- ScNi5 [Cmmm]: MACE-MPA-0 (machine-learned potential) shear modulus (Hill average) 71.48 GPa, Young's modulus (Hill average) 185.3 GPa, Poisson's ratio (Hill average) 0.296, longitudinal speed of sound in a polycrystal 5.668 km/s, transverse speed of sound in a polycrystal 3.049 km/s, elastic Debye temperature 440.5 K
- HgMgYZn2 [#119]: r²SCAN formation energy -0.33 eV per atom
- TiCuIn [P63/mmc]: HSE06 formation energy -0.12 eV per atom
- Cs3O4Rb [#5]: r²SCAN mean distance from Cs to its 6 nearest neighbours 2.995 Å, mean distance from Rb to its 6 nearest neighbours 2.921 Å
- calcium chloride [#166]: r²SCAN+rVV10 volume 27.4 Å³ per atom; vs observed: CaCl2 (Pnnm): volume = 28.09 Å³/atom (diffraction)
- chromium monoboride [#62]: SevenNet-0 (machine-learned potential) (remark: without LO-TO splitting) highest zone-center phonon 602 cm⁻¹
- Ba3Be2CaN4 [#38]: PBEsol computed band gap 0.76 eV
- AsClI2Zn3 [#6]: GLLB-SC electron effective mass 0.21 electron masses
- AlBInSb3 [#31]: r²SCAN longitudinal speed of sound in a polycrystal 4.477 km/s, transverse speed of sound in a polycrystal 2.598 km/s, elastic Debye temperature 286.2 K
- AgRhSe2 [#160]: r²SCAN volume 19.6 Å³ per atom
- GaAl3P3Sb [Pmm2]: r²SCAN formation energy -0.52 eV per atom
- half-Heusler CuMgSb: HSE06 lowest optical phonon at the zone centre (negative if imaginary) 162.0 cm⁻¹
- F6H3KNa2 [#12]: HLE17 (remark: doubtful) hole mass (harmonic mean over directions) 6.179 m_e
- Al4NiTi [#38]: HSE06 computed band gap 0.00 eV
- Al3Ga4NP6 [#160]: SevenNet-0 (machine-learned potential) formation energy -0.45 eV per atom
- GeN4Sc2Zn [#82]: PBEsol elastic constant C33 190.9 GPa, elastic constant C44 83.81 GPa, Poisson's ratio (Hill average) 0.351, longitudinal speed of sound in a polycrystal 7.030 km/s, transverse speed of sound in a polycrystal 3.368 km/s, elastic Debye temperature 483.1 K